First-principles data

Compound  Space group  System  Theory  Remark  Result  measured
Mg2Si  P4/nmm  -  BLYP  doubtful: it includes the strain energy of another functional's geometry  formation energy -0.08 eV/atom  Mg2Si (Fm-3m): formation enthalpy = -67 kJ/mol
VMnCoSi  F-43m  (110) surface, 4.0 Å film  r2SCAN  doubtful  magnetic moment 0.31 μB/atom  -
AuAsSe  Pca21  -  LDA  -  computed band gap 0.38 eV  -
RhAg3Zn4  P4/mmm  -  PET-MAD-S 1.6 (machine-learned potential)  -  formation energy -0.17 eV/atom  -